First-principles data

half-Heusler YPtBi / DFT-r2SCAN / a 6.706 Å / ρ_calc 10.86 g/cc / mean nearest-neighbour distance 2.904 Å / shortest interatomic distance 2.904 Å [observed: a = 6.651 Å (single crystal)]
K3Sb (P63/mmc), (0001) surface, 21.4 Å film / HSE06@PBE / calculated min. direct gap 1.031 eV [observed: K3Sb (hexagonal, P63/mmc): band gap = 1.1 eV (n-type photocathode)]